Simulation summary

PET-OMat-S (machine-learned potential) gives Ge2Mo2TaZr (P4mm, No. 99) a cell volume per atom of 17.1 Å^3/atom.
vdW-DF2 gives Al2NP (P3m1) a cell volume per atom of 16.3 Å^3/atom.
r²SCAN predicts that SnGe7Pb4 (P3m1) has a cell volume per atom of 29.7 Å^3/atom.
HSE predicts that ordered ZnS0.6Se0.2Te0.2 (R3m, No. 160) ((10-10) plane strained biaxially by -1.5%) has a cell volume per atom of 21.9 Å^3/atom.
BEEF-vdW gives ordered Sn0.5Ge0.5S0.5Se0.5 (Pmmn, No. 59) (at a pressure of 1 GPa) a cell volume per atom of 25.1 Å^3/atom.
In experiments on Se2Si (Ibam), the volume is 28.25 Å³/atom (diffraction). r²SCAN predicts that Se2Si (I-42d, No. 122) has a cell volume per atom of 26.4 Å^3/atom.
As measured, CuZn (Pm-3m) has a volume of 12.77 Å³/atom (diffraction). PET-OMAD-S (machine-learned potential) gives beta-brass (CuZn) a cell volume per atom of 12.3 Å^3/atom.
HSE gives BiS3Sb2Sc6 (C2/m, No. 12) a cell volume per atom of 21.3 Å^3/atom.
As measured, O4PTi (Cmcm) has a volume of 11.09 Å³/atom (diffraction). r²SCAN gives O4PTi (Cmcm, No. 63) a cell volume per atom of 10.7 Å^3/atom.
MACE-MPA-0 (machine-learned potential) gives Ni2O5S7Ta4 (Amm2, No. 38) a cell volume per atom of 20.1 Å^3/atom.
GGA-PBEsol gives F7Ga2K (Cmmm, No. 65) a cell volume per atom of 12.3 Å^3/atom.
PET-OMat-S (machine-learned potential) gives CdHg2STe2 (P3m1, No. 156) a cell volume per atom of 33.2 Å^3/atom.
LDA predicts that Ga2AlP3 (P3m1) has a cell volume per atom of 19.8 Å^3/atom.
GGA-PBEsol predicts that MgHg3S3Se (R3m) has a cell volume per atom of 25.6 Å^3/atom.
GFN1-xTB (tight binding) gives ordered In0.5Ga0.5N (R3m, No. 160) ((0001) plane strained biaxially by +1%) a cell volume per atom of 15.1 Å^3/atom.
r²SCAN+SOC predicts that MoPd3 (P6_3/mmc, No. 194) has a cell volume per atom of 14.9 Å^3/atom.